RS-DDH predicts that LiNa3O4Sr2 in Cm, No. 8 ((100) biaxial strain, ε = +2%) has a computed smallest direct gap of 5.616 eV.
PBEsol+D3(BJ) gives Hg4ZnSe2Te3 in Imm2 (remark: doubtful: it includes the strain energy of another functional's geometry) an energy of formation of -0.1 eV per atom.
r2SCAN gives HgS3Zn2 in Imm2, No. 44 (remark: without LO-TO splitting) a top optical phonon of 328 cm⁻¹.
TM gives GeIrPt in P-62m, No. 189 an energy of formation of -0.2 eV per atom.
r2SCAN gives Cd2HgSSe2 in Cm, No. 8 an energy of formation of -0.6 eV per atom.
HSE06 gives Ta3Ga in P4/mmm a lowest optical phonon at the zone centre (negative if imaginary) of 114.1 cm⁻¹.
LDA predicts that D022 Al3V ((110) biaxial strain, ε = +0.5%) (remark: without LO-TO splitting) has a top optical phonon of 398 cm⁻¹.
HSE06 predicts that As4GaIn4P in Imm2, No. 44 (under uniaxial strain of -0.8% in the [010] direction) has a computed smallest direct gap of 0.627 eV, an energy relative to the unstrained cell of 0.486 meV/atom and a uniaxial stress, positive in tension of -0.730 GPa.
LMBJ predicts that L-FOSb in Pnma, No. 62 has a computed band gap of 4.4 eV.
WC predicts that Ag2AlCu2InZr2 in P-4m2, No. 115 has a computed band gap of 0.0 eV.
HSE06+BSE predicts that GaO2SY in P4mm, No. 99 has a refractive index at 589 nm with excitons of 2.287.
PET-MAD-S 1.6 (machine-learned potential) predicts that CdMg3SeTe3 in P3m1, No. 156 has a lowest optical phonon at the zone centre (negative if imaginary) of 22.19 cm⁻¹.
PBEsol gives LaAuIn5 in P4/mmm a density of states within about 0.2 eV of the Fermi level of 0.434 states/eV per atom, a shear modulus (Hill average) of 26.13 GPa, a Young's modulus (Hill average) of 69.10 GPa, an elastic constant C11 of 109.1 GPa, an elastic constant C12 of 32.06 GPa and an elastic constant C13 of 50.50 GPa.
PBEsol gives AgAs2BaCu in I-4m2, No. 119 (at the lattice parameters of BaMgCuAs2) a density of states within about 0.2 eV of the Fermi level of 0.502 states/eV per atom, a Drude plasma energy (mean over directions) of 4.304 eV, a Drude plasma energy (in the basal plane) of 4.507 eV, a Drude plasma energy (along c) of 3.867 eV, a resistivity times mean free path, ρλ (mean over directions) of 15.07 10⁻¹⁶ Ω m² and a resistivity times mean free path, ρλ (in the basal plane) of 13.86 10⁻¹⁶ Ω m².
BEEF-vdW gives LaAgZnAl2 in Imm2 a density of states within about 0.2 eV of the Fermi level of 0.490 states/eV per atom.
r2SCAN predicts that AgCa10Cu in I4/mmm, No. 139 ((110) biaxial strain, ε = +2.4%) has a density of states within about 0.4 eV of the Fermi level of 0.984 states/eV per atom, an energy relative to the unstrained cell of 6.192 meV/atom and a mean in-plane stress, positive in tension of 1.086 GPa.
LDA predicts that Hg2SeTe3Zn2 in P3m1, No. 156 ((10-10) biaxial strain, ε = -2.4%) has an energy relative to the unstrained cell of 8.691 meV/atom and a mean in-plane stress, positive in tension of -2.026 GPa.
r2SCAN gives ScInS2 in R3m (-3.6% biaxial strain in the (0001) plane, other dimensions held) a computed band gap of 0.3 eV.
LDA gives Mn8BC3 in P422 a density of states within about 0.4 eV of the Fermi level of 1.132 states/eV per atom.
r2SCAN predicts that MgZnTe2 in P-4m2 (-1.5% biaxial strain in the (001) plane) has a lowest optical phonon at the zone centre (negative if imaginary) of 43.34 cm⁻¹, a mean electronic relative permittivity of 6.241, a long-wavelength refractive index (mean over directions) of 2.498 and a birefringence (extraordinary less ordinary index) of -0.026.
HSE06 predicts that RuV4W in Cmmm, No. 65 (remark: without LO-TO splitting) has a top optical phonon of 356 cm⁻¹.
HSE12 predicts that AlAs7Ga3In3 in R3m, No. 160 has a computed smallest direct gap of 0.984 eV.
PBEsol gives Al2NiTi in P4/mmm, No. 123 an elastic constant C13 of 106.4 GPa, an elastic constant C33 of 191.2 GPa, an elastic constant C44 of 117.2 GPa, a Poisson's ratio (Hill average) of 0.256, a longitudinal speed of sound in a polycrystal of 7.155 km/s and a transverse speed of sound in a polycrystal of 4.099 km/s.
SevenNet-0 (machine-learned potential) predicts that As4BeGeSiZn in I-4, No. 82 has an elastic constant C44 of 25.51 GPa, a Poisson's ratio (Hill average) of 0.351, a longitudinal speed of sound in a polycrystal of 4.440 km/s, a transverse speed of sound in a polycrystal of 2.126 km/s and an elastic Debye temperature of 256.9 K.
HSE06 predicts that Rb2Pd3Se4 in Fmmm (on the lattice of Cs2Pd3Se4) (remark: without LO-TO splitting) has a top optical phonon of 248 cm⁻¹.
r2SCAN gives Na2YBiTe4 in P2/m (+1% biaxial strain in the (100) plane) a longest distance from Na to its first shell of neighbours of 3.311 Å and a strain normal to the (100) plane of -0.769 %.
Experimentally, unstrained SiO2 (phase not stated) has a band gap of 9.0 eV (indirect). r2SCAN predicts that β-cristobalite SiO2 in I-42d (-0.8% biaxial strain in the (001) plane) has a computed band gap of 6.6 eV.
PBEsol predicts that AgCuRb2Se4Zn2 in C2/m, No. 12 (under uniaxial strain of -1.6% in the [100] direction) has a volume of 26 Å³ per atom.
r²SCAN+rVV10 predicts that Al2InN3 in I-4m2, No. 119 has a computed band gap of 2.2 eV.
HSE06 gives CuSe2Ta in P63mc, No. 186 (remark: doubtful) a computed smallest direct gap of 1.499 eV.
Experiment gives unstrained TiIrSb (F-43m) an optical gap of 2.4 eV (diffuse reflectance). HSE06 gives half-Heusler TiIrSb in F-43m (+2.4% uniaxial strain along [110]) a computed band gap of 1.6 eV.
r2SCAN predicts that Lu2O6W in I-42m, No. 121 has a mean electron mass of 2.42 electron masses.